Simulation summary

Task: estimate the first-order quasi-harmonic phonons in HSE06 (with r²SCAN's k-mesh correction) result for monoclinic Si3PON5 [P2_1].
Answer: quasi-harmonic atomic volume at room temperature (HSE06) 11.62 Å^3/atom and fraction of the positive contribution to thermal expansion canceled by modes with negative Grüneisen parameters at room temperature (HSE06) 31 %

Task: estimate the first-order quasi-harmonic phonons in HSE06 (with r²SCAN's k-mesh correction) result for monoclinic Y2BaSi3O10 [P2_1/m].
Answer: quasi-harmonic atomic volume at room temperature (HSE06) 13.75 Å^3/atom and fraction of the positive contribution to thermal expansion canceled by modes with negative Grüneisen parameters at room temperature (HSE06) 5 %
Experiment gives Y2BaSi3O10 (P21/m) a volume of 13.51 Å³/atom (293 K, diffraction).

Q: What does first-order quasi-harmonic phonons in HSE06 (with r²SCAN's k-mesh correction) give for rutile HfO2?
A: The quasi-harmonic atomic volume at room temperature (HSE06) is 12.65 Å^3/atom and the fraction of the positive contribution to thermal expansion canceled by modes with negative Grüneisen parameters at room temperature (HSE06) is 25 %.
In experiments on HfO2 (P21/c), the volume is 11.53 Å³/atom (diffraction).

Task: estimate the first-order quasi-harmonic phonons in HSE06 (with r²SCAN's k-mesh correction) result for Li2BeGeS4 [I-4].
Answer: quasi-harmonic atomic volume at room temperature (HSE06) 18.65 Å^3/atom and fraction of the positive contribution to thermal expansion canceled by modes with negative Grüneisen parameters at room temperature (HSE06) 3 %

Q: What does first-order quasi-harmonic phonons in HSE06 (with r²SCAN's k-mesh correction) give for ZnRh2O4 [Fd-3m]?
A: The quasi-harmonic atomic volume at room temperature (HSE06) is 11.05 Å^3/atom and the fraction of the positive contribution to thermal expansion canceled by modes with negative Grüneisen parameters at room temperature (HSE06) is 3 %.
Experiment gives it a volume of 11.12 Å³/atom (diffraction).

Q: What does first-order quasi-harmonic phonons in HSE06 (with r²SCAN's k-mesh correction) give for Sr4Dy2NiAl2O11 [Immm]?
A: The quasi-harmonic atomic volume at room temperature (HSE06) is 12.64 Å^3/atom and the fraction of the positive contribution to thermal expansion canceled by modes with negative Grüneisen parameters at room temperature (HSE06) is 0.00 %.

Task: estimate the first-order quasi-harmonic phonons in HSE06 (with r²SCAN's k-mesh correction) result for delafossite ScCuO2 [R-3m].
Answer: quasi-harmonic atomic volume at room temperature (HSE06) 12.89 Å^3/atom and fraction of the positive contribution to thermal expansion canceled by modes with negative Grüneisen parameters at room temperature (HSE06) 19 %
As measured, it has a volume of 12.75 Å³/atom (diffraction).

Task: estimate the first-order quasi-harmonic phonons in HSE06 (with r²SCAN's k-mesh correction) result for 2H delafossite AlCuO2.
Answer: quasi-harmonic atomic volume at room temperature (HSE06) 10.07 Å^3/atom, fraction of the positive contribution to thermal expansion canceled by modes with negative Grüneisen parameters at room temperature (HSE06) 3 %, coefficient of thermal expansion α_a at room temperature calculated with the HSE06 hybrid functional 8.1 ×10⁻⁶ K⁻¹, b-axis CTE (HSE06, 300 K) 8.1 ×10⁻⁶ K⁻¹, axial TEC (1/c)(dc/dT) at room temperature from HSE06 2.5 ×10⁻⁶ K⁻¹ and HSE06 minimum directional coefficient of thermal expansion α_min at room temperature 2.5 ×10⁻⁶ K⁻¹
As measured, AlCuO2 (P63/mmc) has a volume of 9.99 Å³/atom (diffraction). As measured, AlCuO2 (delafossite, R-3m) has a linear thermal expansion coefficient of 4.1 10⁻⁶/K (along c) and a linear thermal expansion coefficient of 4.1 10⁻⁶/K (along c, 298 to 1273 K).

Q: What does first-order quasi-harmonic phonons in HSE06 (with r²SCAN's k-mesh correction) give for ZrSiO4 [I41/amd]?
A: The quasi-harmonic atomic volume at room temperature (HSE06) is 10.97 Å^3/atom, the fraction of the positive contribution to thermal expansion canceled by modes with negative Grüneisen parameters at room temperature (HSE06) is 14 %, the coefficient of thermal expansion α_a at room temperature calculated with the HSE06 hybrid functional is 2.3 ×10⁻⁶ K⁻¹, the b-axis CTE (HSE06, 300 K) is 2.3 ×10⁻⁶ K⁻¹, the axial TEC (1/c)(dc/dT) at room temperature from HSE06 is 4.1 ×10⁻⁶ K⁻¹ and the HSE06 minimum directional coefficient of thermal expansion α_min at room temperature is 2.3 ×10⁻⁶ K⁻¹.
Experiment gives it a volume of 10.95 Å³/atom (diffraction), a linear thermal expansion coefficient of 3.7 10⁻⁶/K (single crystal, in the basal plane, average coefficient) and a linear thermal expansion coefficient of 6.2 10⁻⁶/K (zircon, single crystal, along c).

Q: What does first-order quasi-harmonic phonons in HSE06 (with r²SCAN's k-mesh correction) give for cubic ZnO [F-43m]?
A: The quasi-harmonic atomic volume at room temperature (HSE06) is 12.03 Å^3/atom and the fraction of the positive contribution to thermal expansion canceled by modes with negative Grüneisen parameters at room temperature (HSE06) is 23 %.
In experiments on ZnO (P63mc), the volume is 11.90 Å³/atom (293 K, diffraction).